{"compound": "hafnium tin bismuth antimonide Hf₄Sn₂Bi₃Sb₃", "space_group": "Fmm2", "method": "r2SCAN+SOC", "average volume per atom [Å³/atom]": 24.9}
{"compound": "rock-salt ZnO", "system": "+0.75% biaxial strain in the (110) plane", "experiment": "unstrained ZnO (P63mc): volume = 11.90 Å³/atom (293 K, diffraction)", "method": "PET-OMAD-S (machine-learned potential)", "average volume per atom [Å³/atom]": 9.8}
{"compound": "Al₃B₂As₅", "space_group": "Imm2", "system": "+3% biaxial strain in the (100) plane", "method": "PET-MAD-S 1.6+D3(BJ) (machine-learned potential)", "average volume per atom [Å³/atom]": 19.6}
{"compound": "Ga2AlAs3", "space_group": "F222", "method": "PET-MAD-S 1.6 (machine-learned potential)", "average volume per atom [Å³/atom]": 18.6}